Simulation summary

HSEsol run on gamma-AlLiO₂ finished: average volume per atom = 10.2 Å³/atom; vs measured: volume 10.52 Å³/atom (diffraction)
revTPSS run on theta-Al₂Cu [I4/mcm] finished: average volume per atom = 14.4 Å³/atom; vs measured: volume 14.96 Å³/atom (diffraction)
B3LYP run on cotunnite (PbCl₂), on the r2SCAN+rVV10 structure finished: computed bandgap = 5.21 eV; vs measured: band gap 4.86 eV (probably a direct gap, at an unstated temperature, from optical spectra, on microcrystals embedded in NaCl)
r²SCAN+D4 run on alpha-Mg finished: average volume per atom = 22.5 Å³/atom; vs measured: volume 23.24 Å³/atom (diffraction)
B3LYP run on Li2PbGeS4 [I-42m], on the r2SCAN structure finished: computed smallest direct band-gap energy Eg,dir = 3.49 eV
r²SCAN0 run on Cd2SiO4 [Fddd] finished: computed smallest direct band-gap energy Eg,dir = 4.51 eV
DFT (LDA) run on chalcopyrite CdSiAs₂ finished: εs = 15.8
B3LYP run on SmNaP₂S₆ [P2₁/c] finished: lattice parameter along the a axis = 12.254 Å, b = 7.434 Å, c-axis lattice parameter = 11.334 Å, β = 110.73 degrees
r²SCAN+D4 run on higher manganese silicide Mn₁₅Si₂₆ finished: average volume per atom = 11.5 Å³/atom; vs measured: volume 12.18 Å³/atom (diffraction)
HSE06 with spin-orbit coupling run on KH₃Se₂O₆ [Pbcn], on the r2SCAN+rVV10 structure finished: computed bandgap = 6.07 eV; vs measured: optical gap 4.9 eV (single crystal, 298 K, approximate value, optical absorption edge)
DFT-PBEsol run on pyrite-type OsSe₂ finished: computed bandgap = 0.00 eV
B3LYP run on K2AgVS4 [Fddd] finished: average volume per atom = 28.7 Å³/atom; vs measured: volume 26.18 Å³/atom (diffraction)